At the LDA level, TeSe<sub>3</sub> in No. 123 (+1.6% uniaxial strain along [001]) shows a D(E) averaged from about 0.2 eV below to about 0.2 eV above E<sub>F</sub> of 0.501 states/eV per atom and a uniaxial stress (+ tensile, − compressive) of 1.648 GPa.
At the LDA level, anatase TiO<sub>2</sub> (remark: doubtful; without LO-TO splitting) shows a highest phonon wavenumber at q = 0 (without LO–TO splitting) of 643 cm⁻¹. As measured, it has a highest zone-centre phonon of 639 cm⁻¹ (anatase, powder, Raman).
At the MACE-MPA-0 (machine-learned potential) level, cubic V<sub>3</sub>Si (-2% biaxial strain in the (001) plane) shows an elastic strain energy of 10.64 meV per atom and an average in-plane stress (tensile positive) of -7.241 GPa.
At the PBE level, a nanosheet of ordered W<sub>0.5</sub>Mo<sub>0.5</sub>Te<sub>2</sub> shows a theoretical E<sub>g</sub> of 1.07 eV.